TmBi$_2$O$_4$I (#123) by r2SCAN+D4 (remark: 4f moments left out) -> magnetic moment per atom 0.00 μB/atom
monoclinic ZnWO$_4$, (010) facet by HSE06, as a correction to r2SCAN+rVV10 -> ionization energy I from DFT-HSE06 8.14 eV, EA (HSE06, most stable surface) 3.61 eV
TbCrTeO$_6$ (#163), (10$\bar{1}$2) facet by r2SCAN+U -> surface energy σ 1.33 J/m²
Cu$_3$Sn (#59) by BEEF-vdW -> density 8.55 g/cm³, decomposition energy ΔE$_d$ (compound minus competing phases) 11 meV atom⁻¹, DOS(E$_F$) 0.28 per eV per atom; vs observed: density 8.9 g/cm³ (orthorhombic Cu3Ti type)
NbSe$_3$ (#11) by r2SCAN+rVV10 -> enthalpy of formation -0.77 eV atom⁻¹
La$_3$HfBi$_5$ (#193) by r2SCAN+rVV10 -> enthalpy of formation -0.99 eV atom⁻¹
MgZn2Te2Se (Cmc21) by the study of doping limits (r2SCAN+rVV10, against HSE06's band edges) -> n-type doping limit below the CBM 0.41 eV, Fermi-level limit for hole doping, measured upward from the top of the valence band -0.29 eV, max(n-type doping limit below CBM, p-type doping limit above VBM) 0.41 eV
Cs2Sn2ICl5 (Amm2) by HSE06 -> calculated minimum direct energy gap 1.56 eV
Cr$_3$Si$_4$ (#139) by PBEsol -> shear modulus of elasticity 66 GPa, E-modulus 178 GPa
HfNbC2 (R-3m), (10-14) surface by RPBE (remark: on (10−14), N next to Hf, H to C and Hf) -> RPBE activation energy for NH$_3$ dissociation from the gas phase 0.42 eV, activation barrier E$_a$ for NH$_3$(ads) dissociation calculated with the RPBE functional 0.98 eV, RPBE transition-state energy for NH$_3$ dissociation 0.415 eV
rhombohedral BiAlO$_3$ (#161) by the Wannier-Mott model (on r2SCAN's masses and permittivity) (remark: by the Wannier-Mott model) -> calculated exciton binding energy E$_b$ accounted for in the optical band gap 0.18 eV
MgTe$_2$O$_5$ (#60) by r2SCAN -> density 5.11 g/cm³, decomposition energy ΔE$_d$ (compound minus competing phases) 10 meV atom⁻¹, cohesion energy 4.16 eV atom⁻¹
GeTe2 (I-42d), start: r²SCAN by GW (G0W0 from r2SCAN) -> calculated bandgap energy 0.96 eV; vs observed: GeTe2 (cubic): optical gap 0.7 eV (film, annealed at 200 °C, crystallised, some Te-Te bonds, Tauc plot)
spinel CdAl$_2$O$_4$ (#227) by r2SCAN -> bulk modulus B 196 GPa
Sr$_8$Cr$_7$O$_{28}$(SO$_4$) (#1) by r2SCAN -> enthalpy of formation -2.54 eV atom⁻¹
Hf$_3$FeSi$_3$ (#12), (001) facet by r2SCAN -> work function φ 3.98 eV
MgZrO3 (R3c), Li on Mg's site by the study of a defect (r2SCAN, against HSE06's band edges, with one trapped carrier's self-interaction removed) -> ΔH$_f$ of the defect at E$_F$ = E$_{VBM}$ + E$_g$/2 in its most favorable growth limit -0.30 eV
Mg$_2$ZnO$_3$ (#71) by a fit to the RPA's screening (on r2SCAN's bands) -> screening parameter μ 1.47 Å⁻¹
Gd$_3$V$_2$N$_6$ (#139) by r2SCAN (remark: the magnetic order is undecided) -> maximum atomic magnetic moment μ$_{max}$ 6.90 μB, μ_0M_s 0.00 T, magnitude of the spin polarization at the Fermi level 0.00 %, energy change from FM to the most stable non-FM ordering -5 meV per magnetic atom
LiCuSnO$_4$ (#12) by r2SCAN -> density 5.32 g/cm³, decomposition energy ΔE$_d$ (compound minus competing phases) 61 meV atom⁻¹, cohesion energy 4.34 eV atom⁻¹
CsYCdSe3 (Cmcm) by r2SCAN -> mean atomic volume 32.1 Å³/atom; vs observed: volume 30.91 Å³/atom (153 K, diffraction)
Sr2GaTaO6 (I4/m), (001) surface by r2SCAN -> E$_{ads}$(CO) on a metal or metalloid ion -0.57 eV
Ba3O2Br (P-3m1), (01-12) surface by r2SCAN -> work function φ 2.48 eV
FeB$_2$ (#62), (010) facet by the study of adsorption in HSE06 (starting from r2SCAN's structures) -> HSE06 adsorption energy of O -0.74 eV, HSE06 adsorption energy of S -2.05 eV, E$_{ads}$(O) − E$_{ads}$(S) (HSE06) 1.317 eV
NbSe$_5$ (#63) by r2SCAN+rVV10 -> mean atomic volume 24.9 Å³/atom
scheelite-type BaWO$_4$ (#88) by r2SCAN+rVV10 -> ε$_{STH}$ − ε$_{VBM}$ 2.02 eV, hole self-trapping energy 0.623 eV
Cd$_2$Ge$_2$AsP$_3$ (#5) by r2SCAN -> shear modulus of elasticity 37 GPa, E-modulus 94 GPa
BaAu$_3$In$_3$ (#59), (100) facet by r2SCAN+rVV10 -> work function φ 3.84 eV
Ag2CdSnTe2Se2 (C2) by r2SCAN+rVV10 -> density 5.88 g/cm³, decomposition energy ΔE$_d$ (compound minus competing phases) 42 meV atom⁻¹, cohesion energy 2.99 eV atom⁻¹
Rb$_6$PdSn$_2$ (#166) by r2SCAN -> enthalpy of formation -0.13 eV atom⁻¹
Ca4HfN4 (P-1) by r2SCAN+rVV10 -> shear modulus of elasticity 44 GPa, E-modulus 115 GPa
LaGaSe2 (Pmc21), (110) surface by r2SCAN+rVV10 (remark: about 0.6 eV more on a face of like energy) -> semi-local DFT ionization potential (IP) 3.47 eV, electron affinity (semilocal DFT) 2.90 eV